According to CHGNet 0.3.0 (machine-learned potential), FeCuN (P4/nmm) (at 12 GPa) has a V/N of 9.1 Å³/atom.

According to HSE06 hybrid DFT, antifluorite dilithium telluride has a V/N of 22.7 Å³/atom. Experimentally, Li2Te (Fm-3m) has a volume of 22.93 Å³/atom (diffraction).

According to r²SCAN+rVV10, InRu2Ta (#225) has a V/N of 15.7 Å³/atom.

According to HSE06+D3(BJ), Al2Te2BrI (#1) has a V/N of 33.3 Å³/atom.

At the r²SCAN+D4 level, anti-B-sesquioxide-type trimagnesium dinitride shows a V/N of 11.4 Å³/atom.

According to rVV10, Sb4Se4Br3Cl (#156) has a V/N of 30.1 Å³/atom.

According to r2SCAN meta-GGA, Al4Sb3Se (#25) has a V/N of 22.6 Å³/atom.

According to r²SCAN+rVV10+SOC, CaSrRa2Br8 (#12) (+3% [010] uniaxial strain) has a V/N of 35.9 Å³/atom.

According to SCAN, ordered BeSe0.5S0.5 (#65) has a V/N of 16.5 Å³/atom.

At the MS-PBEl level, Nb2ZrSi2C5 (#156) shows a V/N of 13.1 Å³/atom.

According to DFT (PBEsol), MgZnSSe (P63mc) has a V/N of 22.5 Å³/atom.

According to DFT (PBEsol), Ga2HfSc3C2 (#156) has a V/N of 16.5 Å³/atom.